First-principles data

crystal & symmetry & case & lab value & theory & remark & result \\
\hline
Zn2SSe & R-3m & - & - & PBE & - & ρ 5.584 g/cm³; ⟨d$_{NN}$⟩ 2.599 angstrom; length of lattice vector a 3.695 angstrom; c-axis lattice parameter 18.25 angstrom; mean bond length between the Zn site and its 6 nearest neighbours 2.620 angstrom \\
Ag$_2$BaTe$_4$Zr & Cmm2 & +1% axial strain along [010] at fixed cross-section & - & r2SCAN & - & computed direct band gap 1.825 eV \\
Al$_6$Cu$_2$Ru & I4/mmm & -1.5% equibiaxial strain in (001) & - & PBEsol & - & V/N 16 Å³ per atom \\
InS$_2$Tl-II & R$\bar{3}$m & - & volume 23.39 Å³/atom (diffraction) & PET-OMAD-S (machine-learned potential) & - & V/N 23 Å³ per atom \\
HfOS$_3$Sn & Cm & [010] axis strained uniaxially by +3.6% & - & r2SCAN & - & CBM effective mass 0.42 mₑ \\
Al$_4$CuNi$_3$ & R$\bar{3}$m & -1% equibiaxial strain in (0001) & - & EAM (force field) & - & V/N 13 Å³ per atom \\
wurtzite BeSe & - & - & BeSe (F-43m): highest zone-centre phonon 501 cm⁻¹ (film, Raman scattering) & PBE & without LO-TO splitting & highest Γ-point phonon frequency 549 cm⁻¹ \\
Al$_3$RuTi$_4$ & Im$\bar{3}$m & - & - & PET-OMat-S (machine-learned potential) & - & enthalpy of formation -0.4 eV/atom \\
wurtzite AsB & P6$_3$mc & - & AsB (F-43m): volume 13.63 Å³/atom (diffraction) & GFN1-xTB (tight binding) & - & V/N 13 Å³ per atom \\
ordered Si$_{2.5}$Ge$_{0.5}$C$_2$ & Imm2 & [010] axis strained uniaxially by -2% & - & r2SCAN & - & DOS near E$_F$ (about ±0.2 eV) 0.069 states/eV per atom; ΔE vs. the undeformed cell 5.123 meV per atom; σ$_{uniaxial}$ (tensile > 0) -7.038 GPa \\
N$_2$TiW & R$\bar{3}$m & under 1.5 GPa pressure & - & r2SCAN+rVV10 & - & V/N 10 Å³ per atom \\
GeInNi$_4$ & P$\bar{6}$m2 & - & - & PET-OMat-S (machine-learned potential) & - & elastic stiffness constant C$_{44}$ 17.11 GPa; ν$_H$ 0.405; longitudinal sound velocity v$_l$ (polycrystalline) 4.711 km s⁻¹; aggregate shear-wave velocity V$_S$ 1.886 km s⁻¹; elastic-constant Debye temperature T$_D$ 271.0 K \\
O$_5$Ta$_2$ & Cmmm & - & O5Ta2 (rhombic): density 8.2 g/cm³ & PBEsol & - & ρ 7.584 g/cm³; length of lattice vector a 3.845 angstrom; unit-cell parameter b 13.02 angstrom; c-axis lattice parameter 3.865 angstrom \\
CN$_2$Nb$_2$Ta & I4mm & - & - & SevenNet-l3i5 (machine-learned potential) & - & frequency of the lowest Γ-point optical mode (negative values denote imaginary frequencies) 82.18 cm⁻¹ \\
SnSi5Ge6 & P-4m2 & - & - & GFN1-xTB (tight binding) & - & computed VBM–CBM gap 0.3 eV \\
Co2Pd2SiGe & P3m1 & - & - & PET-OMat-S (machine-learned potential) & doubtful: it relaxed to a cell whose proportions differ from the given one's by over 8% & enthalpy of formation -0.3 eV/atom \\
CoGe$_4$NiPt$_2$ & Pm & [100] axis strained uniaxially by +1.6% & - & r2SCAN & - & DOS near E$_F$ (about ±0.2 eV) 0.338 states/eV per atom; ΔE vs. the undeformed cell 1.675 meV per atom; σ$_{uniaxial}$ (tensile > 0) 2.215 GPa \\
RuCo2Ni & P4/mmm & - & - & PBE & - & DOS near E$_F$ (about ±0.2 eV) 1.381 states/eV per atom; ⟨v$_F$⟩ 2.480 10⁵ m/s; directionally averaged bare plasma frequency 5.476 eV; intraband plasma energy for polarisation parallel to the basal plane 5.487 eV; c-axis Drude plasma frequency 5.454 eV; product of resistivity and electron mean free path, averaged over directions 6.037 10⁻¹⁶ Ω m² \\
BiLaO$_6$V & P$\bar{3}$1c & - & - & PBE+U & - & magnetic moment 0.0 μ_B/atom \\
Co3Ni2Cu3Al8 & Pmm2 & at 5 GPa & - & PBEsol & - & DOS near E$_F$ (about ±0.4 eV) 0.379 states/eV per atom; degree of spin polarisation around E$_F$ 4.39 %; max. atomic spin moment m$_s$ 0.374 μB \\
Bi$_2$O$_2$Se & I4/mmm & - & volume 18.49 Å³/atom (diffraction) & RPBE & - & V/N 20 Å³ per atom \\
Al$_2$CoRu & I4/mmm & - & - & revPBE & - & DOS near E$_F$ (about ±0.2 eV) 0.514 states/eV per atom \\
Ge$_2$O$_8$SiZr & P2/m & - & - & HSE06 & doubtful: it includes the strain energy of another functional's geometry & total-energy difference E − E(ordered Pmmm) -25.63 meV per atom \\
Ca2SnTiO6 & Pmm2 & - & - & PBE & doubtful & CBM effective mass 1.11 mₑ \\
AlCa$_2$O$_6$Ta & I4/m & under 8 GPa pressure & - & LDA & doubtful & reciprocal of the direction-averaged inverse hole effective mass 1.978 mₑ \\
LaPd$_2$ & P6/mmm & -2% equibiaxial strain in (0001) & - & r2SCAN & - & DOS near E$_F$ (about ±0.2 eV) 0.600 states/eV per atom; ⟨v$_F$⟩ 4.357 10⁵ m/s \\
KO$_6$ScZr$_2$ & I$\bar{4}$2m & - & - & MACE-MPA-0 (machine-learned potential) & without LO-TO splitting & highest Γ-point phonon frequency 759 cm⁻¹ \\
NiPdZr$_2$ & P4/mmm & - & - & PBEsol & without LO-TO splitting & highest Γ-point phonon frequency 208 cm⁻¹ \\
D03-ordered AlFe$_3$ & - & lattice fixed to that of Fe$_3$Ga & unstrained AlFe3 (Fm-3m): saturation moment per atom 1.3 μB & LDA & - & magnetic moment 1.5 μ_B/atom \\
SSe$_3$TaW & P3m1 & -3.6% equibiaxial strain in (11$\bar{2}$0) & - & rVV10 & - & DOS near E$_F$ (about ±0.2 eV) 0.419 states/eV per atom; ΔE vs. the undeformed cell 21.00 meV per atom; half-trace of the in-plane stress tensor (compression negative) -4.625 GPa \\
InGa2As2Sb & P3m1 & +3% biaxial strain in the (0001) plane & - & PBE & - & computed VBM–CBM gap 0.0 eV \\
AlGePr & I4$_1$md & - & ordered moment 2.29 μB (for Pr, at 1.6 K, by neutron diffraction, on a powder) & r2SCAN & - & DOS near E$_F$ (about ±0.2 eV) 0.914 states/eV per atom; degree of spin polarisation around E$_F$ 70.46 %; max. atomic spin moment m$_s$ 2.027 μB \\